DFT results

formula; space group; system; functional; remark; result; experiment
PdCu4Ag2In2; C2/m; -; DFT (PBEsol); without LO-TO splitting; highest phonon wavenumber at q = 0 (without LO–TO splitting) 192 cm-1; -
Zn3PbTe4; P-43m; -; MACE-MPA-0 (machine-learned potential); -; V/N 34.5 Å3/atom; -
ordered Zr0.5Ti0.5Se2; P2/m; -; r2SCAN+rVV10; -; "lattice parameter a 6.122 Å; b-axis length 3.679 Å; lattice constant c 6.375 Å; mass per unit volume 5.262 g/cm3; average nearest-neighbor distance 2.595 Å; β (conventional cell) 90.05 °"; -
In4Al2N3As3; P3m1; under 1.5 GPa; r2SCAN meta-GGA; -; "lattice parameter a 3.765 Å; lattice constant c 18.89 Å; mass per unit volume 5.585 g/cm3; average nearest-neighbor distance 2.208 Å; smallest first-neighbour distance of nitrogen 1.838 Å; distance from nitrogen to the furthest atom in its first coordination sphere 2.252 Å"; -
C15H7Cl2N4O2; P21/c; -; r2SCAN+D4; doubtful: the cell isn't fully relaxed; CBM effective mass 1.08 m_e; -
Ti2VSe6; C2/m; -; optB88-vdW; -; net magnetic moment μ 0.12 μB per atom; -
Ti2CrN3; I4/mmm; -; LAK; -; "DOS near EF (about ±0.2 eV) 0.447 states/eV per atom; spin polarization near EF 1.15 %; maximum local spin moment 2.685 μB"; -
MgZnMo2N4; P-3m1; -; DFT (PBEsol); -; V/N 9.8 Å3/atom; -
Zr3GeN; Cmcm; -; DFT (PBEsol); -; "DOS near EF (about ±0.2 eV) 0.440 states/eV per atom; Voigt–Reuss–Hill shear modulus 96.44 GPa; E_VRH 243.1 GPa; isotropic Poisson ratio (VRH) 0.260; polycrystalline longitudinal sound velocity 6.397 km s⁻¹; transverse wave speed cT in a polycrystalline solid 3.642 km s⁻¹"; -
ordered CoSi0.5Ge0.5; Cm; uniaxial strain ε = +0.8% along [001]; DFT (PBEsol); -; "DOS near EF (about ±0.2 eV) 0.537 states/eV per atom; strain energy 0.677 meV/atom; longitudinal stress in uniaxial tension (+) or compression (−) 2.354 GPa"; -
Zn4S2SeTe; P3m1; +2% uniaxial strain along [0001], other dimensions held; PBEsol+D3(BJ); doubtful: the gap is so narrow that the bands may be crossed or inverted; theoretical band-gap energy 0.06 eV; -
CuAgAl2S2Te2; C2; 50% unlike-species pairs, P1 ordering; AM05; doubtful: it includes the strain energy of another functional's geometry; energy relative to the P1 ordering with 67% unlike pairs 18.03 meV/atom; -
Hf3Pd2Ni2P4; Pm; -; r2SCAN meta-GGA; -; "mass per unit volume 9.669 g/cm3; average nearest-neighbor distance 2.393 Å; lattice parameter a 6.391 Å; b-axis length 3.726 Å; lattice constant c 7.138 Å; β (conventional cell) 91.21 °"; -
Mg2WMoN4; P-6m2; -; SevenNet-0 (machine-learned potential); -; ΔEf -0.80 eV/atom; -
AlCu7; P2/m; -; PET-OMat-S (machine-learned potential); -; ΔEf -0.07 eV/atom; -
SnCdZnSe3; Imm2; -; DFT (PBEsol); doubtful; CBM effective mass 0.29 m_e; -
CdSn3O4; I4mm; -; MACE-MPA-0+D3(BJ) (machine-learned potential); -; softest optical mode frequency at q = 0 (negative if unstable) 34.91 cm-1; -
HfSnSi2O8; I-4m2; -; vdW-DF2; -; ΔEf -2.70 eV/atom; -
β-tin Si; -; -; GFN1-xTB (tight binding); -; "DOS near EF (about ±0.4 eV) 0.527 states/eV per atom; energy difference ΔE with respect to the P6/mmm phase -38.19 meV/atom"; -
Pb2Sn2SeTe3; C2/m; -; HSE06 hybrid DFT; -; theoretical Eg^dir 0.566 eV; -
CaHfN2; Pmmn; -; BLYP; doubtful; CBM effective mass 0.36 m_e; -
C28H22O2S4; P21/c; under 2 GPa; r2SCAN+D3(BJ); -; "lattice parameter a 10.24 Å; lattice constant c 20.16 Å; mass per unit volume 1.633 g/cm3; average nearest-neighbor distance 1.190 Å; smallest first-neighbour distance of hydrogen 1.077 Å; distance from hydrogen to the furthest atom in its first coordination sphere 1.089 Å"; C28H22O2S4 (P21/c): a = 10.771, b = 5.514, c = 20.877 Å (single crystal, 293 K, single-crystal X-ray diffraction, on the paper's own axes)
ZnLuAlSe4; I-4; -; DSH; -; theoretical Eg^dir 4.099 eV; -
AsSeI; C2/m; -; DD-r2SCANH; -; theoretical band-gap energy 1.48 eV; -